First-principles data

| Crystal | Space group | System | Functional | Remark | Result | measured |
|---|---|---|---|---|---|---|
| calcium metaniobate | P4₂/mnm | - | r²SCAN | - | lattice constant a 4.872 Å; lattice constant c 9.578 Å; density 4.702 g/cm³; mean distance to the nearest neighbour 2.020 Å; shortest distance from Nb to its first shell of neighbours 1.990 Å; longest distance from Nb to its first shell of neighbours 2.003 Å | CaNb2O6 (fersmite, Pbcn): density 4.79 g/cm³ (natural mineral, about 6 wt% rare-earth oxides and 2 wt% TiO2) |
| SrMn₂As₂ | P3̄m1 | - | PBEsol | - | lattice constant a 4.122 Å; lattice constant c 7.184 Å; density 5.456 g/cm³; mean distance to the nearest neighbour 2.529 Å | a = 4.296, c = 7.3 Å (trigonal CaAl2Si2-type, 300 K, hexagonal setting, powder XRD Rietveld) |
| La2Mn3Ag9 | C222 | - | PBE | - | lattice constant a 5.408 Å; lattice constant b 10.20 Å; lattice constant c 10.19 Å | - |
| Sr₂ZrSnO₆ | I4/m | - | PBEsol | - | lattice constant a 5.720 Å; lattice constant c 8.258 Å; density 5.915 g/cm³; mean distance to the nearest neighbour 2.169 Å | - |
| Zn3S2Se | P3m1 | at 3 GPa | PBEsol | - | lattice constant a 3.806 Å; lattice constant c 9.334 Å; density 4.810 g/cm³; mean distance to the nearest neighbour 2.309 Å; shortest distance from S to its first shell of neighbours 2.285 Å; longest distance from S to its first shell of neighbours 2.313 Å | - |
| ordered Sc₀.₆In₀.₄N | C2/m | - | PBEsol | - | lattice constant a 10.65 Å; lattice constant b 3.222 Å; lattice constant c 7.834 Å; density 6.135 g/cm³; mean distance to the nearest neighbour 2.235 Å; β of the conventional cell 119.0 ° | - |
| Sr₂TiRuO₆ | P4/mmm | (001) in-plane biaxial strain of +1.5% | PBE | - | lattice constant a 5.698 Å; lattice constant c 3.858 Å; density 5.570 g/cm³; mean distance to the nearest neighbour 2.128 Å; shortest distance from Ru to its first shell of neighbours 1.929 Å; longest distance from Ru to its first shell of neighbours 2.033 Å | - |
| ordered CdSe₀.₂Te₀.₈ | R3m | (0001) in-plane biaxial strain of -3.6% | PBEsol | - | lattice constant a 4.374 Å; lattice constant c 57.24 Å; density 6.047 g/cm³; mean distance to the nearest neighbour 2.724 Å; shortest distance from Cd to its first shell of neighbours 2.624 Å; longest distance from Cd to its first shell of neighbours 2.802 Å | - |
| MnZnPI | P3m1 | - | PBE | not the ground state | lattice constant a 3.876 Å; lattice constant c 7.232 Å; density 4.909 g/cm³; mean distance to the nearest neighbour 2.559 Å | - |
| Cd5S4Se | R3m | at 4 GPa | PBE | - | lattice constant a 4.138 Å; lattice constant c 50.75 Å; density 5.091 g/cm³; mean distance to the nearest neighbour 2.523 Å; shortest distance from Se to its first shell of neighbours 2.593 Å; longest distance from Se to its first shell of neighbours 2.618 Å | - |
| ordered SrHf₀.₅Ti₀.₅O₃ | P4/mmm | - | PBE | - | lattice constant a 4.059 Å; lattice constant c 8.049 Å; density 6.230 g/cm³; mean distance to the nearest neighbour 2.153 Å; shortest distance from Ti to another atom 1.934 Å | - |
| CsCl-type ruthenium monosilicide | Pm3̄m | - | PBE | - | lattice constant a 2.935 Å; density 8.479 g/cm³; mean distance to the nearest neighbour 2.542 Å | a = 2.9 Å (α, CsCl type), density 8.5 g/cm³ (β, B2) |
| Ti₂MoN₃ | Immm | at 12 gigapascals | r²SCAN | - | lattice constant a 2.948 Å; lattice constant b 4.216 Å; lattice constant c 9.044 Å; density 6.906 g/cm³; mean distance to the nearest neighbour 2.077 Å; shortest distance from Ti to its first shell of neighbours 2.056 Å | - |
| BaAu₂PbO₄ | C2/m | (001) in-plane biaxial strain of +0.75% | PBE | - | lattice constant a 12.52 Å; lattice constant b 3.834 Å; lattice constant c 6.920 Å; density 8.177 g/cm³; mean distance to the nearest neighbour 2.108 Å; shortest distance from Ba to its first shell of neighbours 2.652 Å | - |
| wurtzite ZnO | P63mc | - | PBE | - | lattice constant a 3.287 Å; lattice constant c 5.306 Å; density 5.444 g/cm³; mean distance to the nearest neighbour 2.003 Å; shortest distance from Zn to another atom 2.003 Å | a = 3.251, c = 5.209 Å (wurtzite, ceramic, synchrotron powder XRD), density 5.68 g/cm³ (zincite, specific gravity) |
| ordered Si₀.₅Ge₀.₅O₂ | P2₁ | - | r²SCAN | - | lattice constant a 4.951 Å; lattice constant b 8.370 Å; lattice constant c 5.098 Å; density 2.960 g/cm³; mean distance to the nearest neighbour 1.632 Å; β of the conventional cell 119.0 ° | - |
| Ga₂NP | P3m1 | (0001) in-plane biaxial strain of -1.5% | PBEsol | - | lattice constant a 3.450 Å; lattice constant c 5.882 Å; density 5.051 g/cm³; mean distance to the nearest neighbour 2.053 Å; shortest distance from N to its first shell of neighbours 1.953 Å; longest distance from N to its first shell of neighbours 2.067 Å | - |
| SnGeO2 | P4/nmm | - | rev-vdW-DF2 | - | lattice constant a 3.730 Å; lattice constant c 9.279 Å; density 5.746 g/cm³; mean distance to the nearest neighbour 2.143 Å | - |
| ordered Hf₀.₅Zr₀.₅GeO₄ | Pmm2 | at 4 gigapascals | PBE+D3(BJ) | - | lattice constant a 3.375 Å; lattice constant b 3.473 Å; lattice constant c 10.65 Å; density 7.221 g/cm³; mean distance to the nearest neighbour 1.946 Å; shortest distance from Ge to its first shell of neighbours 1.894 Å | - |
| Ag2CuAl | P3m1 | -0.8% uniaxial strain along [11-20] | PBEsol | - | lattice constant a 2.832 Å; lattice constant c 8.683 Å; density 8.482 g/cm³; mean distance to the nearest neighbour 2.620 Å; shortest distance from Cu to its first shell of neighbours 2.519 Å; longest distance from Cu to its first shell of neighbours 2.832 Å | - |
| Sr₂ZrRuO₆ | C2/m | - | PBEsol | - | lattice constant a 9.769 Å; lattice constant b 5.643 Å; lattice constant c 5.693 Å; density 6.016 g/cm³; mean distance to the nearest neighbour 2.096 Å; β of the conventional cell 125.4 ° | - |
| Cd₂OTe | P3m1 | at 4 gigapascals | PBE | - | lattice constant a 3.942 Å; lattice constant c 7.002 Å; density 6.492 g/cm³; mean distance to the nearest neighbour 2.350 Å; shortest distance from Te to its first shell of neighbours 2.755 Å; longest distance from Te to its first shell of neighbours 2.837 Å | - |
| Be2Hf2AlSb | P-6m2 | +1.6% biaxial strain in the (0001) plane | LDA | - | lattice constant a 3.979 Å; lattice constant c 6.958 Å; density 9.117 g/cm³; mean distance to the nearest neighbour 2.479 Å; shortest distance from Hf to its first shell of neighbours 2.843 Å; longest distance from Hf to its first shell of neighbours 2.921 Å | - |
| NaMo2O4 | I41/amd | - | PBEsol | - | lattice constant a 6.648 Å; lattice constant c 7.287 Å; density 5.752 g/cm³; mean distance to the nearest neighbour 2.085 Å | - |
| SbBN₂ | Pmmn | - | rev-vdW-DF2 | - | lattice constant a 2.715 Å; lattice constant b 4.743 Å; lattice constant c 7.244 Å; density 5.716 g/cm³; mean distance to the nearest neighbour 1.638 Å | - |
| Pb4SSeTe2 | C2/m | +0.75% uniaxial strain along [100] | LDA | - | lattice constant a 14.55 Å; lattice constant b 4.349 Å; lattice constant c 7.543 Å; density 8.447 g/cm³; mean distance to the nearest neighbour 3.025 Å; shortest distance from S to its first shell of neighbours 2.961 Å | - |
| ordered PdNiGe₀.₅Si₁.₅ | Pm | (001) in-plane biaxial strain of -1.5% | PBEsol | - | lattice constant a 5.320 Å; lattice constant b 3.369 Å; lattice constant c 5.994 Å; density 7.529 g/cm³; mean distance to the nearest neighbour 2.344 Å; shortest distance from Pd to its first shell of neighbours 2.320 Å | - |
| TaNiSi₂ | I4/mmm | at 5 gigapascals | PBEsol | - | lattice constant a 3.604 Å; lattice constant c 7.975 Å; density 9.482 g/cm³; mean distance to the nearest neighbour 2.549 Å; shortest distance from Si to its first shell of neighbours 2.549 Å; longest distance from Si to its first shell of neighbours 2.688 Å | - |
| Si | C2/m | -0.8% biaxial strain in the (001) plane | PBEsol | - | lattice constant a 13.71 Å; lattice constant b 3.816 Å; lattice constant c 6.366 Å; density 2.256 g/cm³; mean distance to the nearest neighbour 2.335 Å; shortest distance from Si to its first shell of neighbours 2.319 Å | unstrained Si (Fd-3m): density 2.3283 g/cm³ (293 K) |
| Fe₇PtPd₆ | P4/mmm | (001) in-plane biaxial strain of +0.75% | PBEsol | - | lattice constant a 2.692 Å; lattice constant c 25.73 Å; density 10.90 g/cm³; mean distance to the nearest neighbour 2.645 Å; shortest distance from Pt to its first shell of neighbours 2.651 Å; longest distance from Pt to its first shell of neighbours 2.692 Å | - |
| Na₄TeO₅ | P1̄ | at 16 gigapascals | PBE | - | lattice constant a 5.468 Å; lattice constant b 5.404 Å; lattice constant c 8.200 Å; density 4.648 g/cm³; mean distance to the nearest neighbour 2.044 Å; shortest distance from O to its first shell of neighbours 1.898 Å | Na4TeO5 (P-1): a = 5.563, b = 5.714, c = 8.462 Å (on the paper's own axes) |
| Sr2CoMnO5 | P4/mmm | -1.2% uniaxial strain along [001] | PBE | - | lattice constant a 5.497 Å; lattice constant c 3.736 Å; density 5.428 g/cm³; mean distance to the nearest neighbour 2.061 Å; shortest distance from O to its first shell of neighbours 1.868 Å; longest distance from O to its first shell of neighbours 2.003 Å | - |